Simulation summary

[SevenNet-l3i5 (machine-learned potential)] Pt2GeSi (No. 31): average volume per atom = 16.2 Å3/atom
[PBEsol] BaCaSb4 (No. 6), -0.8% biaxial strain parallel to (001): average volume per atom = 30.4 Å3/atom
[rigid-ion Morse (force field)] SnSiO4 (No. 3), +1.2% biaxial strain parallel to (100): average volume per atom = 15.0 Å3/atom
[PBE] VAlO3 (No. 161), AFM, alternating (10-10) planes: average volume per atom = 9.5 Å3/atom
[PBE+D3(BJ)] VBrCl (No. 8), uniaxial strain ε = -1% along [100]: average volume per atom = 22.1 Å3/atom
[LDA] La2SSe2 (No. 187), -1% biaxial strain parallel to (10-10): average volume per atom = 32.7 Å3/atom
[PBE] Dy6Co2In (No. 71): average volume per atom = 25.0 Å3/atom
[PBE] CdHgBeTe3 (No. 156): average volume per atom = 31.6 Å3/atom
[PET-MAD-S 1.6+D3(BJ) (machine-learned potential)] wurtzite GaP (No. 186): average volume per atom = 19.9 Å3/atom [measured: GaP (F-43m): volume = 20.24 Å³/atom (diffraction)]
[rigid-ion Morse (force field)] MgZn2O3 (No. 36), uniaxial strain ε = +1.6% along [010]: average volume per atom = 11.8 Å3/atom
[PBE+U] NaCaVF6 (No. 163): average volume per atom = 14.2 Å3/atom
[RPBE] hcp Ru: average volume per atom = 14.0 Å3/atom [measured: volume = 13.55 Å³/atom (diffraction)]
[MACE-MPA-0 (machine-learned potential)] AuAlTi2O6 (No. 25): average volume per atom = 14.4 Å3/atom
[PBE] InBi (No. 166): average volume per atom = 30.2 Å3/atom [measured: InBi (P4/nmm): volume = 29.88 Å³/atom (diffraction)]
[PET-OMat-S (machine-learned potential)] SbTe3 (No. 160): average volume per atom = 32.4 Å3/atom
[SevenNet-l3i5 (machine-learned potential)] In2GaAl2P5 (No. 160): average volume per atom = 22.9 Å3/atom
[Tersoff (force field)] Ge7Si (No. 156), uniaxial strain ε = -1.5% along [11-20]: average volume per atom = 22.1 Å3/atom
[PBEsol] TaWCN (No. 156): average volume per atom = 10.5 Å3/atom
[MACE-MPA-0 (machine-learned potential)] spinel CoCr2O4 (No. 227): average volume per atom = 10.7 Å3/atom [measured: volume = 10.34 Å³/atom (diffraction)]
[LDA] Ca6BiSiN2 (No. 225): average volume per atom = 21.5 Å3/atom
[PBEsol] La2CdTiO6 (No. 225): average volume per atom = 13.1 Å3/atom
[PBE] alabandite (MnS), -2.4% biaxial strain parallel to (001) (remark: not the ground state): average volume per atom = 16.0 Å3/atom [measured: unstrained MnS (Fm-3m): volume = 17.82 Å³/atom (diffraction)]
[SevenNet-0 (machine-learned potential)] PtPd2NiSi4 (No. 6), +1% biaxial strain parallel to (010): average volume per atom = 14.5 Å3/atom
[rigid-ion Morse (force field)] ScAlO3 (No. 12), -0.75% biaxial strain parallel to (001): average volume per atom = 10.3 Å3/atom [measured: unstrained ScAlO3 (Pnma): volume = 9.30 Å³/atom (293 K, diffraction)]
[PBEsol] gamma-TiH (No. 131), +2.4% biaxial strain parallel to (001): average volume per atom = 9.9 Å3/atom
[PBE] Sn2CTe6 (C222), at 1 GPa: average volume per atom = 42.5 Å3/atom
[PBE+D3(BJ)] Hf4SSe5Te2 (Pm): average volume per atom = 25.0 Å3/atom
[SevenNet-0 (machine-learned potential)] PdCo (No. 164), -2% biaxial strain parallel to (0001) (remark: not the ground state): average volume per atom = 13.2 Å3/atom
[PBE+D3(BJ)] Mo2SSe3 (No. 156), uniaxial strain ε = +3.6% along [0001]: average volume per atom = 19.7 Å3/atom
[PBEsol] SiC (No. 8), uniaxial strain ε = +0.8% along [010]: average volume per atom = 10.9 Å3/atom [measured: unstrained SiC (R3m): volume = 10.33 Å³/atom (diffraction)]
[MACE-MPA-0 (machine-learned potential)] Pd3Rh3SbBi5 (No. 8), uniaxial strain ε = +2.4% along [010]: average volume per atom = 22.1 Å3/atom
[SevenNet-l3i5 (machine-learned potential)] CuPt-ordered Ga2PAs: average volume per atom = 22.1 Å3/atom